1. delafossite AlAgO2 (R-3m), sulfur incorporated on the oxygen sublattice, substitution level 1/26: hybrid DFT (HSE06) theoretical widest band gap in the vicinity of the Fermi level 2.647 eV, theoretical electronic gap between occupied and empty levels 2.647 eV; vs measured: undoped AlAgO2 (3-layer polytype, R-3m): band gap 3.2 eV (powder, diffuse reflectance)
2. In2Zn (Fm-3m): HISS (remark: doubtful) DOS near E_F (about ±0.4 eV) 0.258 states/eV per atom
3. ordered Ga0.75Al0.25P (P3m1), neutral gallium-on-phosphorus antisite (site 3 of 8), 48-atom supercell: vdW-DF2 (remark: doubtful) total magnetization of the cell 0.117 μ_B, largest single-site spin moment (m_max) 0.016 μ_B
4. Mg4CsAs3 (P4/mmm): hybrid DFT (HSE06) theoretical bandgap 1.84 eV
5. HfPt4S4Se6 (Cm), sheet, 2 layers: r²SCAN+D3(BJ) (remark: doubtful) ionization energy 5.55 eV
6. RbHI2 (I4/mcm): DFT (r2SCAN) elastic constant C33 11.69 GPa, elastic constant C44 4.20 GPa, polycrystalline Poisson's ratio ν (Hill average) 0.272, polycrystalline longitudinal elastic wave velocity v_l 2.147 km/s, polycrystalline transverse sound velocity 1.201 km/s, Debye temperature from elastic constants 118.2 K
7. (001) AlW4Se8 surface (F-43m), d_slab = 15.2 Å: hybrid DFT (HSE06) DOS near E_F (about ±0.2 eV) 0.328 states/eV per atom
8. AuRbCl4 (C2/c), cadmium incorporated on the gold sublattice, substitution level 1/6: r²SCAN+rVV10 total magnetization of the cell 1 μ_B, largest single-site spin moment (m_max) 0.191 μ_B
9. (101) AgSr2 surface (I4/mcm), d_slab = 15.8 Å: HSE12s (remark: doubtful) DOS near E_F (about ±0.2 eV) 0.703 states/eV per atom
10. Sr2CaAl9 (R-3m), neutral Al vacancy (site 1 of 3), 48-atom cell, from the pure elements: MS-B86bl (remark: doubtful: it includes the strain energy of another functional's geometry) formation enthalpy 1.04 eV
11. (001) MgSi2O5 surface (Cmcm), d_slab = 4.8 Å: DFT (r2SCAN) ionization energy 7.38 eV
12. H-phase AlTi2N: DFT-PBEsol theoretical bandgap 0.00 eV; vs measured: band gap 0 eV (MAX phase, a metal, no gap)